Simulation summary

* In₄AlGaS₆, two-dimensional crystal: PBE (remark: doubtful) VBM depth below vacuum 6.4 eV
* LaEuRu4Al6 [P6/mmm]: PBEsol calculated E_gap 0.0 eV
* potassium scandium tetrafluoride (KScF₄) [No. 119]: revPBE mean atomic volume 19 A^3/atom [experiment: KScF4 (C2/m): volume = 16.71 Å³/atom (293 K, diffraction)]
* AlB₃As₄ [No. 215], -4.5% biaxial strain in the (001) plane: GFN1-xTB (tight binding) E_strained − E_unstrained 46.85 meV per atom, mean in-plane stress σ∥ (positive = tensile) -11.75 GPa
* Al₆Se₅S [No. 8]: PET-OMat-S+D3(BJ) (machine-learned potential) (remark: without LO-TO splitting) highest-frequency Γ mode without LO–TO splitting 461 1/cm
* In3AlN4 [Pm]: LAK effective mass of electrons 0.12 mₑ
* ZnMgFeH₆ [No. 216]: WC calculated lowest direct bandgap 1.972 eV
* Rb₃Ge₃Br₂ClI₆ [No. 8], +1.5% biaxial strain in the (001) plane: PBE effective mass of electrons 0.07 mₑ